Simulation summary

ScBiSrBaO$_6$ (I$\bar{4}$, no. 82)
functional: DFT-HSE06
calculated E$_{gap}$: 3.52 eV

Zr$_3$O (R$\bar{3}$c, no. 167)
functional: r2SCAN, with faces that a learned potential relaxed and DFT didn't
formation energy of a 5 nm nanoparticle from MLIP-relaxed slabs (no DFT relaxation): -1.226 eV atom⁻¹

MgSb$_6$ (C2/m, no. 12)
functional: r2SCAN+rVV10
bulk modulus K: 18 GPa

CuSr$_2$SiH (P6$_3$/mmc, no. 194)
functional: r2SCAN+rVV10
crystallographic density D$_x$: 3.96 g/cm3
energy relative to competing phases: 53 meV/atom
cohesive energy E$_c$: 3.46 eV atom⁻¹
D(E$_F$): 0.29 per eV per atom

Hf8C2O (C2/m), (100) surface
functional: DFT-r2SCAN
work function Φ: 3.66 eV

Y2Ru3Si3 (Pmmn)
functional: DFT-r2SCAN
atomic volume: 17.8 Å^3/atom

Hf$_5$Te$_4$ (I4/m, no. 87)
functional: DFT-PBEsol
formation energy per atom: -0.70 eV atom⁻¹

L21 InCu$_2$Tb
functional: DFT-r2SCAN
formation energy per atom: -0.38 eV atom⁻¹

Pt$_2$Zr$_2$Sc (I4/mmm, no. 139)
functional: DFT-PBEsol
atomic volume: 18.5 Å^3/atom

Mn3Pt4Ga (I4/mmm)
functional: DFT-r2SCAN
formation energy per atom: -0.72 eV atom⁻¹

LiBiS2 (Cmme)
functional: a fit to the RPA's screening (on r2SCAN's bands)
screening wavenumber: 1.20 Å⁻¹

cubic double perovskite BYNO
functional: DFT-r2SCAN
shear modulus μ: 85 GPa
Young's modulus E: 214 GPa
experiment: Young's modulus 217 GPa (nanoindentation)